| Formula | Symmetry | Case | Theory | Remark | Result | experiment |
|---|---|---|---|---|---|---|
| InGa4P2Bi3 | I-4m2 | - | DFT-PBEsol | without LO-TO splitting | highest-frequency Γ mode without LO–TO splitting 293 cm⁻¹ | - |
| NaIn2GaCl4 | P2/m | - | MACE-MPA-0 (machine-learned potential) | - | bulk modulus B$_0$ 18 GPa | - |
| tetragonal Nb$_3$Mo$_2$Ru intermetallic | No. 123 | - | HISS | - | calculated E$_{gap}$ 0.00 eV | - |
| CrNiSe2 | P-31m | - | DFT-r2SCAN | not the ground state; doubtful | average DOS within approximately ±0.4 eV of the Fermi level 0.612 states/eV per atom; electron spin polarization in an energy window around E$_F$ -1.66 %; elastic modulus C$_{11}$ 64.44 GPa; elastic modulus C$_{12}$ 89.04 GPa; elastic modulus C$_{13}$ 38.02 GPa; elastic modulus C$_{33}$ 106.5 GPa | - |
| orthorhombic hafnium molybdenum nitride (Hf$_3$MoN$_4$) | No. 25 | - | DFT-PBEsol | - | bulk modulus B$_0$ 295 GPa | - |
| Ni3Sn | P63/mmc | - | RPA@r²SCAN | - | formation energy per atom -0.20 eV/atom | formation enthalpy = -97.3 kJ/mol (298 K) |
| rhombohedral rubidium gold iodide (Rb$_2$AuI) | No. 166 | - | DFT-r2SCAN | - | static dielectric constant κ 5.4 | - |
| cubic calcium titanium tin oxide (Ca$_2$TiSnO$_6$) | No. 225 | - | DFT-r2SCAN | doubtful | CBM effective mass 2.30 m_e | - |
| tetragonal BaCdAl intermetallic | No. 139 | - | DFT-HSE06 | - | average DOS within approximately ±0.2 eV of the Fermi level 0.546 states/eV per atom | - |
| ZrGe5N8 | R-3m | - | DD-RSH-CAM | - | calculated E$_{gap}$ 2.36 eV | - |
| L12 Fe$_3$Pt | No. 221 | +1.2% biaxial strain in the (110) plane | DFT-HSE06 | - | volume 13.4 Å³/atom | unstrained Fe3Pt (Pm-3m): volume = 12.97 Å³/atom (diffraction) |
| monoclinic beryllium zinc cadmium selenide (BeZnCd$_4$Se$_6$) | No. 8 | - | DFT-HSE06 | - | calculated E$_g$ (direct) 2.012 eV; harmonic mean of the directional hole effective masses 0.345 m_e; Voigt–Reuss–Hill shear modulus 21.84 GPa; VRH Young's modulus 58.00 GPa; isotropic Poisson ratio (VRH) 0.328; v$_L$ (polycrystal) 3.969 km s⁻¹ | - |
| CuAu-ordered copper indium disulfide | - | -1% biaxial strain in the (001) plane | DFT-PBEsol | - | strain energy E$_s$ 1.020 meV atom⁻¹; average of the two in-plane principal stresses (tension taken as positive) -0.800 GPa | - |
| orthorhombic barium calcium molybdenum oxide (BaCaMo$_4$O$_8$) | No. 38 | - | DFT-r2SCAN | - | volume 11.9 Å³/atom | - |
| tetragonal Y$_4$Au$_3$Li intermetallic | No. 123 | - | PET-OMat-S (machine-learned potential) | - | formation energy per atom -0.65 eV/atom | - |
| monoclinic Mg$_4$S$_2$SeTe | No. 8 | - | DFT-r2SCAN | without LO-TO splitting | highest-frequency Γ mode without LO–TO splitting 331 cm⁻¹ | - |